hexagonal Au₂Sr(112̄0) surface (P6/mmm), 9.6 Å slab by WC => work function Φ 3.34 eV
monoclinic Al₂NiPt(1 0 0) surface (P2₁), 9.5 Å slab by PBE => work function Φ 4.50 eV
orthorhombic C (Fmmm), sheet, 1 layer thick by HSE06 => work function Φ 4.29 eV [measured: C (graphene monolayer, P63/mmc): work function = 4.4 eV (monolayer, UPS)]
monoclinic As₂Nb(1 0 0) surface (C2/m), 4.1 Å slab by PBE => work function Φ 4.97 eV
CuAu-type NiPt(1 1 0) surface, 5.8 Å slab by PBE => work function Φ 5.27 eV
monoclinic NbS₂Se₂Sn (Cm), sheet, 1 layer thick by r²SCAN+rVV10 (remark: doubtful) => work function Φ 5.43 eV
tetragonal GaSnTe₂(1 1 0) surface (P4/mmm), 9.1 Å slab by rev-vdW-DF2 => work function Φ 4.87 eV
tetragonal GeMoSi₃W(1 1 0) surface (P4mm), 6.8 Å slab by PBEsol => work function Φ 4.40 eV
monoclinic GeNi₂Si(0 0 1) surface (P2₁/m), 17.0 Å slab by PBEsol => work function Φ 4.50 eV
orthorhombic AgCoCu₃(0 1 0) surface (Imm2), 3.7 Å slab by PBE => work function Φ 4.56 eV
orthorhombic GaPd₂Sb(1 0 0) surface (Pmn2₁), 5.6 Å slab by PBE => work function Φ 4.54 eV
orthorhombic B₂CoNi(0 1 0) surface (Amm2), 4.4 Å slab by LDA => work function Φ 5.04 eV
tetragonal SSe(0 0 1) surface (P4/mmm), 8.2 Å slab by PW91 => work function Φ 5.20 eV
Ni3Al4 (C2/m), (001) surface, 13.7 Å film by PBE => work function Φ 4.39 eV
tetragonal SbSn(1 0 0) surface (P4/mmm), 9.3 Å slab by PBE => work function Φ 4.06 eV
tetragonal BMo(1 1 0) surface, 5.5 Å slab by r²SCAN => work function Φ 4.71 eV
TiSnSe4 (P2/m), sheet, 2 layers by LDA => work function Φ 6.01 eV
orthorhombic Al₄AuCu(1 1 0) surface (Cmme), 11.0 Å slab by LDA => work function Φ 4.57 eV
rock-salt CTi(0 0 1) surface (Fm3̄m), 4.3 Å slab by PBEsol => work function Φ 3.94 eV [measured: work function = 3.8 eV ((001) face, experiment quoted from Oshima et al.)]
orthorhombic IrNiSi₂(1 0 0) surface (Pmn2₁), 7.0 Å slab by vdW-DF-C09 => work function Φ 4.81 eV
CoTe2, (010) film, about 9 Å thick by r²SCAN => work function Φ 4.89 eV
W2Mo (P-3m1), (10-10) surface, 7.7 Å film by PBEsol => work function Φ 4.48 eV
HfSeTe, I_Te defect in a sheet, I doping level: 8.33% by SCAN (remark: doubtful) => work function Φ 4.66 eV
tetragonal CoCu₂(1 0 0) surface (I4/mmm), 6.1 Å slab by r²SCAN => work function Φ 4.40 eV